Calculated properties

S (P3$_1$21) / DFT (LDA) / ΔE (vs. P3221 phase): -0.01 meV atom⁻¹
Bi$_2$FeAlO$_6$ (R3) / DFT-r2SCAN (remark: not the ground state) / lattice parameter a: 5.483 Å / cell parameter along the c axis: 13.64 Å / crystallographic density D$_x$: 8.373 g/cm³ / average nearest-neighbor distance ⟨d$_{NN}$⟩: 1.989 Å
AlTaO$_4$ (Pbcn), (010) in-plane biaxial strain of +1.6%, no out-of-plane cell relaxation / MACE-MPA-0 (machine-learned potential) / energy difference ΔE with respect to the unstrained lattice: 8.290 meV atom⁻¹ / avg. in-plane stress (+ = tension): 7.754 GPa
ScAlO$_3$ (R3m) / MACE-MPA-0 (machine-learned potential) / mean atomic volume: 10.6 Å3/atom; vs experiment: ScAlO3 (Pnma): volume = 9.30 Å³/atom (283 K, diffraction)
SnGeTiSiO$_8$ (Imm2) / DFT-PBEsol / transverse wave speed c$_T$ in a polycrystalline solid: 4.694 km/s / Debye temperature from elastic wave velocities: 724.3 K
AlB2-type NbB2 (P6/mmm), +2% uniaxial strain along [0001], other dimensions held / rev-vdW-DF2 / electronic density of states near the Fermi level (within about 0.2 eV): 0.351 states/eV per atom / ⟨v$_F$⟩: 8.196 10⁵ m/s
Ba4Se3O (Pm-3m) / HSE06@PBE / theoretical E$_g$: 2.69 eV
PdNiSi2 (P21/m), +4.5% biaxial strain in the (001) plane / DFT-PBE / electronic density of states near the Fermi level (within about 0.2 eV): 0.305 states/eV per atom / energy difference ΔE with respect to the unstrained lattice: 33.70 meV atom⁻¹ / avg. in-plane stress (+ = tension): 7.739 GPa
ScY$_3$O$_6$ (P$\bar{3}$m1) / DFT-PBE (remark: doubtful) / hole conductivity effective mass (directional harmonic mean): 2.496 m0
HgNBr (P2$_1$/c), at p = 4 GPa / PW91 / electron effective mass m*: 0.26 m0
CdSnO$_2$ (P4/nmm), at p = 6 GPa / DFT-r2SCAN / mean atomic volume: 18.3 Å3/atom
Co$_2$Ni$_3$Si$_{10}$ (Immm), under biaxial strain of -2% in the (001) plane / PET-OMat-S (machine-learned potential) / energy difference ΔE with respect to the unstrained lattice: 7.864 meV atom⁻¹ / avg. in-plane stress (+ = tension): -5.190 GPa